First-principles data

When HgGa2Te4 (I-4) is measured, a = 6.025 Å (tetragonal defect chalcopyrite type) and the density is 6.42 g/cm³ (tetragonal defect chalcopyrite type, directly measured density). DFT-PBEsol gives defect chalcopyrite mercury gallium telluride a unit-cell edge length a of 6.089 angstrom, a unit-cell parameter c of 11.80 angstrom, a theoretical density of 6.458 g/cm^3 and a mean distance to the closest neighbouring atom of 2.662 angstrom. When unstrained BP (sphalerite, F-43m) is measured, the density is 2.97 g/cm³ (theoretical (X-ray) density). When unstrained BP (zincblende, F-43m) is measured, a = 4.537 Å (77 K). DFT-PBEsol gives c-boron monophosphide (uniaxially strained by -3% along [111]) a unit-cell edge length a of 4.486 angstrom, a theoretical density of 3.076 g/cm^3, a mean distance to the closest neighbouring atom of 1.918 angstrom, a distance from phosphorus to the closest atom in its first coordination shell of 1.918 angstrom, a longest center-to-vertex distance in the P coordination polyhedron of 1.951 angstrom and a mean lateral strain ε_lat of 0.317 %. DFT-PBE predicts that Ga4Ni3Pt (R3) (+0.5% isotropic strain within the (0001) plane) has a unit-cell edge length a of 6.752 angstrom, a unit-cell parameter c of 8.227 angstrom, a theoretical density of 9.970 g/cm^3, a mean distance to the closest neighbouring atom of 2.451 angstrom, a distance from nickel to the closest atom in its first coordination shell of 2.441 angstrom and a longest center-to-vertex distance in the Ni coordination polyhedron of 2.951 angstrom. DFT-PBE predicts that Al2LaO6Ti (R32) (at 8 GPa) has a unit-cell edge length a of 5.198 angstrom, a unit-cell parameter c of 12.86 angstrom, a theoretical density of 5.572 g/cm^3, a mean distance to the closest neighbouring atom of 1.944 angstrom and an average distance from the Ti site to its 3 nearest neighbors of 2.034 angstrom. Experiment gives Cd2EuP2 (trigonal CaAl2Si2-type, P-3m1) at ambient pressure a = 4.325, c = 7.177 Å (298 K, XRD). DFT-PBEsol gives Cd2EuP2 (P-3m1) (at 6 GPa) a unit-cell edge length a of 4.190 angstrom, a unit-cell parameter c of 6.693 angstrom, a theoretical density of 7.158 g/cm^3, a mean distance to the closest neighbouring atom of 2.625 angstrom and an average distance from the Eu site to its 6 nearest neighbors of 2.887 angstrom. DFT-r2SCAN predicts that HfN4Zr3 (C2/m) (uniaxially strained by -3% along [100]) has a unit-cell edge length a of 10.40 angstrom, a unit-cell parameter b of 3.257 angstrom, a unit-cell parameter c of 5.647 angstrom, a theoretical density of 8.957 g/cm^3, a mean distance to the closest neighbouring atom of 2.247 angstrom and a distance from zirconium to the closest atom in its first coordination shell of 2.270 angstrom. DFT-PBE gives Zn4S2SeTe (P3m1) a unit-cell edge length a of 4.032 angstrom, a unit-cell parameter c of 13.22 angstrom, a theoretical density of 4.750 g/cm^3 and a mean distance to the closest neighbouring atom of 2.414 angstrom. DFT-PBEsol predicts that CdN2Ti (R-3m) (+1.6% isotropic strain within the (0001) plane) has a unit-cell edge length a of 3.149 angstrom, a unit-cell parameter c of 15.90 angstrom, a theoretical density of 6.869 g/cm^3, a mean distance to the closest neighbouring atom of 2.182 angstrom, a distance from nitrogen to the closest atom in its first coordination shell of 2.105 angstrom and a longest center-to-vertex distance in the N coordination polyhedron of 2.105 angstrom. rVV10 predicts that Br4PbSn (P4/nmm) has a unit-cell edge length a of 5.669 angstrom, a unit-cell parameter c of 11.66 angstrom, a theoretical density of 5.721 g/cm^3 and a mean distance to the closest neighbouring atom of 2.981 angstrom. PBE+D3(BJ) predicts that Ga2SeTe (P3m1) (+1.2% isotropic strain within the (0001) plane) has a unit-cell edge length a of 3.985 angstrom, a unit-cell parameter c of 32.12 angstrom, a theoretical density of 5.203 g/cm^3, a mean distance to the closest neighbouring atom of 2.525 angstrom, a distance from gallium to the closest atom in its first coordination shell of 2.442 angstrom and a longest center-to-vertex distance in the Ga coordination polyhedron of 2.654 angstrom. DFT-PBEsol predicts that C2Si3 (Cm) (uniaxially strained by -3.6% along [100]) has a unit-cell edge length a of 16.48 angstrom, a unit-cell parameter b of 3.149 angstrom, a unit-cell parameter c of 4.666 angstrom, a theoretical density of 3.070 g/cm^3, a mean distance to the closest neighbouring atom of 1.819 angstrom and a distance from carbon to the closest atom in its first coordination shell of 1.557 angstrom. PBE+U gives FeMn4NiO8 (P1) a unit-cell edge length a of 5.981 angstrom, a unit-cell parameter b of 6.045 angstrom and a unit-cell parameter c of 6.049 angstrom. DFT-r2SCAN gives AlInO3 (R-3) a unit-cell edge length a of 5.098 angstrom, a unit-cell parameter c of 14.03 angstrom, a theoretical density of 5.988 g/cm^3 and a mean distance to the closest neighbouring atom of 1.935 angstrom. DFT-r2SCAN predicts that Al3Ga4N8Sc (Pm) (uniaxially strained by -3% along [100]) has a unit-cell edge length a of 5.360 angstrom, a unit-cell parameter b of 3.224 angstrom, a unit-cell parameter c of 10.41 angstrom, a theoretical density of 4.770 g/cm^3, a mean distance to the closest neighbouring atom of 1.914 angstrom and a distance from scandium to the closest atom in its first coordination shell of 2.010 angstrom. DFT-PBE predicts that RbKDy2S4 (C2/m) (-3% biaxial strain in the (001) plane) has a unit-cell edge length a of 14.78 angstrom, a unit-cell parameter b of 3.954 angstrom, a unit-cell parameter c of 7.190 angstrom, a theoretical density of 4.628 g/cm^3, a mean distance to the closest neighbouring atom of 2.845 angstrom and a distance from potassium to the closest atom in its first coordination shell of 3.156 angstrom. DFT (LDA) predicts that Cd3MgO4 (P3m1) (uniaxially strained by +1% along [0001]) has a unit-cell edge length a of 3.449 angstrom, a unit-cell parameter c of 11.43 angstrom, a theoretical density of 6.000 g/cm^3, a mean distance to the closest neighbouring atom of 2.088 angstrom, a distance from cadmium to the closest atom in its first coordination shell of 2.154 angstrom and a longest center-to-vertex distance in the Cd coordination polyhedron of 2.181 angstrom. DFT-PBE gives Co9NbTa2 (P4/mmm) (at 10 GPa) a unit-cell edge length a of 3.587 angstrom, a unit-cell parameter c of 10.76 angstrom, a theoretical density of 11.82 g/cm^3, a mean distance to the closest neighbouring atom of 2.535 angstrom, a distance from niobium to the closest atom in its first coordination shell of 2.533 angstrom and a longest center-to-vertex distance in the Nb coordination polyhedron of 2.536 angstrom. PBE+D3(BJ) predicts that AgAu2In2 (P3m1) (+3% isotropic strain within the (0001) plane) has a unit-cell edge length a of 3.136 angstrom, a unit-cell parameter c of 24.13 angstrom, a theoretical density of 11.82 g/cm^3, a mean distance to the closest neighbouring atom of 2.916 angstrom, a distance from gold to the closest atom in its first coordination shell of 2.834 angstrom and a longest center-to-vertex distance in the Au coordination polyhedron of 3.136 angstrom. DFT-PBEsol gives AsPReV (P3m1) (at 1.5 GPa) a unit-cell edge length a of 3.165 angstrom, a unit-cell parameter c of 6.462 angstrom, a theoretical density of 10.16 g/cm^3, a mean distance to the closest neighbouring atom of 2.388 angstrom and an average distance from the Re site to its 6 nearest neighbors of 2.478 angstrom. Experiment gives unstrained Ba4Ta2O9 (P63/m) a = 6.189, c = 16.128 Å (diffraction). DFT-PBEsol gives Ba4Ta2O9 (P63/m) (+1.2% biaxial strain in the (0001) plane) a unit-cell edge length a of 6.120 angstrom, a unit-cell parameter c of 16.23 angstrom, a theoretical density of 6.655 g/cm^3, a mean distance to the closest neighbouring atom of 2.147 angstrom, a distance from barium to the closest atom in its first coordination shell of 2.616 angstrom and a longest center-to-vertex distance in the Ba coordination polyhedron of 3.419 angstrom. DFT-PBE gives Cd5S4Se (R3m) (at 6 GPa) a unit-cell edge length a of 4.101 angstrom, a unit-cell parameter c of 50.30 angstrom, a theoretical density of 5.231 g/cm^3, a mean distance to the closest neighbouring atom of 2.501 angstrom, a distance from selenium to the closest atom in its first coordination shell of 2.572 angstrom and a longest center-to-vertex distance in the Se coordination polyhedron of 2.593 angstrom. DFT-r2SCAN predicts that Zr2Mo2C3Si (P63mc) (+1.5% uniaxial strain along [1-100]) has a unit-cell edge length a of 3.239 angstrom, a unit-cell parameter c of 23.03 angstrom, a theoretical density of 7.023 g/cm^3, a mean distance to the closest neighbouring atom of 2.261 angstrom, a distance from molybdenum to the closest atom in its first coordination shell of 2.162 angstrom and a longest center-to-vertex distance in the Mo coordination polyhedron of 2.255 angstrom. DFT (LDA) predicts that AlGa2P3 (P3m1) has a unit-cell edge length a of 3.827 angstrom, a unit-cell parameter c of 9.373 angstrom, a theoretical density of 3.622 g/cm^3 and a mean distance to the closest neighbouring atom of 2.340 angstrom. DFT-PBEsol predicts that As2IrPb (R3m) (at 4 GPa) has a unit-cell edge length a of 3.797 angstrom, a theoretical density of 9.545 g/cm^3, a mean distance to the closest neighbouring atom of 2.437 angstrom and an average distance from the Ir site to its 4 nearest neighbors of 2.345 angstrom. PBE+D3(BJ) predicts that S4Se2Sn3 (Cm) (-2.25% isotropic strain within the (001) plane) has a unit-cell edge length a of 18.90 angstrom, a unit-cell parameter b of 3.643 angstrom, a unit-cell parameter c of 6.002 angstrom, a theoretical density of 5.162 g/cm^3, a mean distance to the closest neighbouring atom of 2.593 angstrom and a distance from selenium to the closest atom in its first coordination shell of 2.667 angstrom. Experimentally, SnO2 (cassiterite, P42/mnm) has a density of 6.99 g/cm³ (pure material). DFT-PBEsol gives tin(IV) oxide (I4/m) a unit-cell edge length a of 10.69 angstrom, a unit-cell parameter c of 3.202 angstrom, a theoretical density of 5.474 g/cm^3 and a mean distance to the closest neighbouring atom of 2.064 angstrom. DFT-PBE gives Ca7Ga13Mn4 (Pm) a unit-cell edge length a of 10.78 angstrom, a unit-cell parameter b of 4.408 angstrom, a unit-cell parameter c of 10.84 angstrom and a β angle of the conventional unit cell of 92.20 deg. PBE+D3(BJ) gives Ga3In5S2Se6 (P3m1) (uniaxially strained by -1.6% along [0001]) a unit-cell edge length a of 3.899 angstrom, a unit-cell parameter c of 32.16 angstrom, a theoretical density of 5.181 g/cm^3, a mean distance to the closest neighbouring atom of 2.553 angstrom, a distance from gallium to the closest atom in its first coordination shell of 2.443 angstrom and a longest center-to-vertex distance in the Ga coordination polyhedron of 2.615 angstrom. DFT-PBEsol predicts that Co6RhRu (Pmm2) has a unit-cell edge length a of 2.550 angstrom, a unit-cell parameter b of 7.989 angstrom, a unit-cell parameter c of 4.415 angstrom, a theoretical density of 10.29 g/cm^3, a mean distance to the closest neighbouring atom of 2.447 angstrom and a distance from ruthenium to the closest atom in its first coordination shell of 2.534 angstrom. DFT-PBE predicts that CoFe2Pt (Pmm2) has a unit-cell edge length a of 2.799 angstrom, a unit-cell parameter b of 5.709 angstrom, a unit-cell parameter c of 9.574 angstrom, a theoretical density of 11.91 g/cm^3, a mean distance to the closest neighbouring atom of 2.477 angstrom and a distance from cobalt to the closest atom in its first coordination shell of 2.411 angstrom. DFT-PBEsol gives FeCo2Ni (P4/mmm) a unit-cell edge length a of 3.475 angstrom, a unit-cell parameter c of 3.498 angstrom, a theoretical density of 9.137 g/cm^3 and a mean distance to the closest neighbouring atom of 2.457 angstrom. PBE+U gives Na3Ni3CrO8 (R-3m) a unit-cell edge length a of 5.929 angstrom and a unit-cell parameter c of 16.36 angstrom.